Simulation summary

DFT-PBEsol run on Zr3VC4 (Pm-3m), +2% biaxial strain in the (110) plane finished: density of states N(E) averaged over approximately EF ± 0.2 eV = 0.354 states/eV per atom, strain energy = 14.78 meV per atom, mean in-plane stress (negative in compression) = 9.863 GPa
DFT-PBEsol run on ordered InTe0.5S0.5 (Fmmm), -0.5% biaxial strain in the (001) plane finished: atomic volume = 27.9 A^3/atom
SevenNet-0 (machine-learned potential) run on BaO (baria) (P4/nmm) finished: atomic volume = 22.3 A^3/atom
mBJ run on SiO2 (silicon(IV) oxide) (Ima2), at 16 GPa finished: theoretical band gap Eg = 8.18 eV [experiment: SiO2 (amorphous) at ambient pressure: band gap = 9.1 eV]
WC run on HfO2 (Pca21) finished: directionally averaged hole effective mass (harmonic mean) = 1.820 m_0
MEAM (force field) run on Co (cobalt metal) (Fmmm) (remark: not the ground state; doubtful: it relaxed to a cell whose proportions differ from the given one's by over 8%) finished: atomic volume = 11.1 A^3/atom [experiment: Co (Fm-3m): volume = 11.17 Å³/atom (diffraction)]
DFT-r2SCAN run on ZrTi3Si2Ge2 (Pmm2) finished: density of states N(E) averaged over approximately EF ± 0.2 eV = 0.428 states/eV per atom
PBE+D3 run on BiSbO4 (bismuth antimonate) (Cmmm), +0.8% uniaxial strain along [001] finished: theoretical min. direct gap = 1.477 eV
DFT-PBE run on CoCuSn2 (P-6m2), -3% uniaxial strain along [11-20], other dimensions held finished: theoretical band gap Eg = 0.00 eV
DFT-PBEsol run on ScInO2Se (P2/m), at 15 GPa finished: longest Sc–X distance (X = first-shell neighbor) = 1.952 Å, dilatation ΔV/V = -12.58 %
DFT-PBEsol run on MoAl2 (Fm-3m) (remark: without LO-TO splitting) finished: highest-frequency Γ mode without LO–TO splitting = 282 cm⁻¹
rVV10 run on cubic perovskite lead(II) titanate, started as Pm-3m finished: theoretical min. direct gap = 1.620 eV
DFT-PBE run on ordered Sn0.5Si0.5O2 (Cmmm), -0.5% uniaxial strain along [001] finished: cell length a = 6.342 Å, unit cell dimension b = 6.511 Å, unit-cell parameter c = 2.964 Å, ρ_calc = 5.719 g cm⁻³, avg. NN distance rNN = 1.853 Å, minimum first-shell distance around O = 1.779 Å
SevenNet-l3i5 (machine-learned potential) run on MgZnSiO4 (I212121), +3% shear strain between [010] and [100] finished: strain energy = 2.099 meV per atom, shear stress σs = 1.907 GPa
DFT-PBEsol run on Hf4Zn3 (P6/mmm) finished: atomic volume = 17.7 A^3/atom
r²SCAN+rVV10 run on Ta2WMoS8 (Pmm2) (remark: doubtful: it includes the strain energy of another functional's geometry) finished: formation energy from the elements = -1.13 eV per atom
rev-vdW-DF2 run on NiBr2 (nickelous bromide) (P-3m1) finished: cell length a = 3.650 Å, unit-cell parameter c = 6.028 Å, ρ_calc = 5.217 g cm⁻³, avg. NN distance rNN = 2.533 Å [experiment: NiBr2 (hexagonal): density = 5.098 g/cm³]
PBE+D3 run on In2SeS (P-6m2), at 0.5 GPa finished: theoretical band gap Eg = 0.40 eV
DFT-r2SCAN run on AlB2N3 (P63mc), +1% biaxial strain in the (0001) plane, other dimensions held finished: theoretical band gap Eg = 4.51 eV
TPSS run on PbCrO3 (Pm-3m) (remark: not the ground state) finished: magnetization M = 0.40 Bohr magnetons per atom
DFT-PBEsol run on L12 TiZn3 (Pm-3m) finished: compression modulus = 116 GPa
DFT-PBE run on HfZrN2 (P-6m2), P-6m2 order with 50% unlike pairs finished: E − E(P-6m2 order, 17% unlike pairs) = -1.624 meV per atom
PET-MAD-S 1.6 (machine-learned potential) run on ZnBiF6 (R-3), -2.4% uniaxial strain along [0001] (remark: doubtful: it relaxed to a cell whose proportions differ from the given one's by over 8%) finished: strain energy = 1.041 meV per atom, longitudinal stress in uniaxial tension (+) or compression (−) = -0.906 GPa
DFT-PBEsol run on Al3NPSb (P3m1), -1.5% uniaxial strain along [11-20] finished: cell length a = 3.673 Å, unit-cell parameter c = 9.737 Å, ρ_calc = 3.651 g cm⁻³, avg. NN distance rNN = 2.171 Å, minimum first-shell distance around Al = 1.863 Å, longest Al–X distance (X = first-shell neighbor) = 2.378 Å